formula & symmetry & system & theory & remark & result & measured \\
\hline
AgMgSn & I4mm & - & PET-MAD-S 1.6 (machine-learned potential) & - & average volume per atom 20.9 Å³ per atom & - \\
copper zinc tin sulfide (Cu$_2$ZnSnS$_4$) & I-42m & -1.5% uniaxial strain parallel to [100] & PET-OMat-S (machine-learned potential) & - & κ$_l$,avg (300 K) 8.822 W m⁻¹ K⁻¹; κ$_L$ (⊥ c, 300 K) 9.262 W m⁻¹ K⁻¹; lattice thermal conductivity in the c direction at room temperature 7.942 W m⁻¹ K⁻¹; isotopically pure lattice thermal conductivity κ$_{pure}$ at room temperature, averaged over x, y and z 8.930 W m⁻¹ K⁻¹ & unstrained Cu2ZnSnS4 (I-42m): thermal conductivity 3 W/(m K) (300 K, measured total conductivity of a poor electrical conductor) \\
AlPt$_2$Sc & P6$_3$/mmc & - & TM & - & formation enthalpy -1.06 eV atom⁻¹ & - \\
CuNi$_3$Sn$_2$ & P6/mmm & - & PBEsol & - & resistivity ρ at 300 K 7.5 μΩ cm & - \\
β-beryllium nitride & - & - & PBEsol & - & ε(0) 18.8 & - \\
H$_6$OsTh & R-3m & under biaxial strain of +3% in the (10-10) plane, other dimensions fixed & r2SCAN & - & avg. NN distance r$_{NN}$ 1.794 Å; shortest Os–X distance (X in the first shell) 1.690 Å; longest center-to-vertex distance in the Os coordination polyhedron 1.691 Å & - \\
La438 (La$_4$Ni$_3$O$_8$) & I4/mmm & - & MACE-MPA-0 (machine-learned potential) & - & wavenumber of the lowest-lying optical phonon at the Brillouin zone centre (negative if imaginary) -73.20 cm^-1 & - \\
InGa5Sb6 & R3 & -2% biaxial strain in the (0001) plane & r2SCAN & - & lattice parameter a 7.418 Å; lattice parameter c 21.79 Å; ρ 5.727 g/cm^3; avg. NN distance r$_{NN}$ 2.633 Å; shortest In–X distance (X in the first shell) 2.769 Å; longest center-to-vertex distance in the In coordination polyhedron 2.794 Å & - \\
H$_4$PtSr$_2$ & I4/mmm & ε$_{biax}$ = +2% in the (001) plane & LDA+SOC & - & wavenumber of the lowest-lying optical phonon at the Brillouin zone centre (negative if imaginary) 85.33 cm^-1 & - \\
AsBi$_3$Sn$_2$Zn$_2$ & C2 & - & LDA & without LO-TO splitting & highest-frequency Γ mode without LO–TO splitting 238 cm^-1 & - \\
AlC$_2$MoTi$_2$ & P3m1 & - & HSE06 & - & calculated bandgap 0.00 eV & - \\
Ag$_2$In$_2$MgSr & P-3m1 & - & HISS+SOC & - & electronic density of states near the Fermi level (within about 0.2 eV) 0.354 states/eV per atom & - \\